Calculated properties

When rock-salt NaCl is calculated with DFT-LDA, the volume is 20.6 Å³/atom. When it is measured, the volume is 22.43 Å³/atom (diffraction).
When orthorhombic Na2MgGeO4 (space group Pmm2) is calculated with SCAN (remark: doubtful: it includes the strain energy of another functional's geometry), the formation energy is -2.07 eV/atom.
When hexagonal Pb6S5Se (space group P-6m2) is calculated with r2SCAN meta-GGA, the volume is 32.9 Å³/atom.
We ran rSCAN on hexagonal ordered NiSe0.5S0.5 (space group P-6m2) (+5.4% shear strain between [1-100] and [0001]) (remark: doubtful: the average over energy may be far from the value at the Fermi level itself, and can even change the other way) and found that its density of states within about 0.2 eV of the Fermi level is 0.633 states/eV per atom.
When YSc2InN4 (space group I4/mmm) (-1.6% uniaxial strain along [110]) is calculated with DFT (PBE) (remark: doubtful), the hole mass (harmonic mean over directions) is 0.433 m_e.
When tetragonal Hf2Ni2Sn (space group P4/mbm) (+2.25% uniaxial strain along [100], other dimensions held) is calculated with DFT (PBE), the mean distance to the nearest neighbour is 2.648 Å, the shortest distance from Ni to its first shell of neighbours is 2.537 Å and the longest distance from Ni to its first shell of neighbours is 2.860 Å.
We ran WC on MgZn3O4 (space group Amm2) and found that its calculated band gap is 1.21 eV. As measured, Mg0.25Zn0.75O (alloy, wurtzite, P63mc) has a band gap of 3.8 eV (film, 300 K, optical absorption).
We ran PBE+U on RbAgMnF6 (space group Imma) and found that its lattice constant a is 7.485 Å, its lattice constant b is 7.784 Å and its lattice constant c is 10.32 Å.
We ran DFT (PBEsol) on sigma-Ta2Al (+1% uniaxial strain along [110]) and found that its lattice constant a is 9.887 Å, its lattice constant c is 5.155 Å, its density is 12.82 g/cm³, its mean distance to the nearest neighbour is 2.645 Å, its shortest distance from Ta to its first shell of neighbours is 2.557 Å and its longest distance from Ta to its first shell of neighbours is 3.309 Å. Measurements on unstrained Ta2Al (Nb2Al type, P42/mnm) find a = 9.828, c = 5.232 Å. Measurements on unstrained Ta2Al (P42/mnm) find a density of 12.774 g/cm³ (X-ray).
We ran PET-OMAD-S (machine-learned potential) on InYB2N4 (space group Pmm2) and found that its lowest optical phonon at the zone centre (negative if imaginary) is -191.6 cm⁻¹.
We ran DFT (PBE) on cubic Ti3AlN (space group Pm-3m) (-3% uniaxial strain along [110]) and found that its energy relative to the unstrained cell is 5.115 meV/atom and its uniaxial stress, positive in tension is -4.693 GPa.
When hcp palladium (space group P63/mmc) is calculated with DFT (PBEsol), the density of states within about 0.2 eV of the Fermi level is 2.399 states/eV per atom and the mean Fermi velocity is 2.403 10⁵ m/s.
When rhombohedral Pt4Pb7Sb (space group R3) is calculated with PET-MAD-S 1.6 (machine-learned potential), the lowest optical phonon at the zone centre (negative if imaginary) is 15.85 cm⁻¹.
When a 2D form of SnYSbTe4 (on the lattice of SnBiSbTe4) is calculated with DFT (PBE), the mean distance to the nearest neighbour is 3.072 Å, the height between the outermost atoms is 11.00 Å and the mean distance from the Y site to its 6 nearest neighbours is 3.109 Å.
We ran PBEsol+D3 on alpha-PbO (space group P4/nmm) and found that its formation energy is -1.15 eV/atom. In the lab, it shows a formation enthalpy of -217.3 kJ/mol (litharge, 298 K).
We ran r2SCAN meta-GGA on hexagonal Pd6Ge2Si (space group P-6) (+1.5% biaxial strain in the (0001) plane, other dimensions held) and found that its calculated band gap is 0.00 eV.